We ran HSE06 hybrid DFT on Ag2ThAs2 (P-3m1) and found that its calculated band gap is 1.28 eV. When BiHgMgNa (F-43m) is calculated with r2SCAN meta-GGA, the ΔE_f is -0.33 eV per atom. When Be5Te3Se2 (I-4m2) is calculated with r²SCAN+rVV10, the highest value of the Brillouin figure n⁷p²/(ρv) is 209.2 10⁻⁹ m² s/kg, the dn_avg/dP is 4.94 10⁻³ per GPa, the largest stress-optical coefficient is 14.8 per TPa and the maximum acousto-optic figure of merit M_2 for longitudinal waves is 3.56 10⁻¹⁵ s³/kg. When P5S (Imm2) is calculated with r2SCAN meta-GGA, the average sound velocity v_m is 2.93 km/s, the longitudinal sound velocity along the fastest direction is 7.75 km/s, the min. single-crystal sound speed (all directions) is 2.09 km/s, the characteristic acoustic impedance of the polycrystalline material is 9.7 MRayl and the Cahill's glass limit of the phonon thermal conductivity at 300 K is 0.64 W m⁻¹ K⁻¹. When marcasite ruthenium diphosphide is calculated with DFT (PBEsol), the thermal pressure coefficient at 300 K (PBEsol) is 2.90 MPa/K and the abs(mean α_L) (PBEsol, 300 K) is 4.8 ppm/°C. We ran r²SCAN+rVV10 on KSb (P42) and found that its net spin moment is 0.00 μB/atom. We ran G0W0@r²SCAN on Ba2HfSe4 (I4/mmm) (start: r²SCAN) and found that its minimum direct G0W0 band gap (r2SCAN starting point) is 1.81 eV and its energy difference between the lowest direct and fundamental quasiparticle gaps (G₀W₀, r²SCAN starting point) is 0.18 eV. We ran r2SCAN meta-GGA on Heusler Co2TiAl (Fm-3m) and found that its ΔE_f is -0.60 eV per atom. Experiment gives it a formation enthalpy of -220 kJ/mol (powder, 298 K, high-temperature direct synthesis calorimetry). When strontium tellurite (P1) is calculated with r2SCAN meta-GGA, the density is 5.03 g/cm3, the decomposition energy ΔE_d (compound minus competing phases) is 46 meV/atom and the cohesive energy E_c is 4.58 eV per atom. When SrTeO3 (phase not stated) is measured, the density is 4.82 g/cm³. When TlCsTe (P3m1) is calculated with r²SCAN with spin-orbit coupling, the fraction of the CBM spin texture along a single axis (r2SCAN) is 50 %, the r2SCAN spin splitting at the conduction band minimum is 428 meV, the valence-band-edge spin splitting calculated with r²SCAN is 252 meV, the α_R (CBM, r2SCAN) is 2.14 eV Å and the valley splitting at the valence band maximum (r2SCAN) is 252 meV. When InBi2Se4I (R3m) is calculated with r²SCAN+rVV10, the density is 6.45 g/cm3 and the cohesive energy E_c is 3.01 eV per atom. We ran r²SCAN+rVV10 on PbSb2O6-type strontium metaantimonate and found that its electron effective mass for density of states calculations is 0.42 m_e, its effective electron mass m_n* in the direction of lowest mass is 0.38 m_e, its largest principal value of the conduction-band effective mass tensor is 0.55 m_e, its energy of the next band above the CBM at the same k-point, relative to the CBM is 3.00 eV, its density of states effective mass of holes m_dh is 8.24 m_e and its smallest principal effective mass of holes is 2.85 m_e. When CdPtSc (Cmcm) is calculated with DFT (PBEsol), the average volume per atom is 18.4 Å^3/atom. When GaLiCs2F6 (Fm-3m) is calculated with r2SCAN meta-GGA (remark: without LO-TO splitting), the ω_max(Γ) is 475 cm^-1. When ReLaN3 (R-3c) is calculated with r2SCAN meta-GGA, the ΔE_f is -0.94 eV per atom. We ran HSE06 hybrid DFT on gamma-zinc dichloride and found that its calculated min. direct gap is 5.31 eV.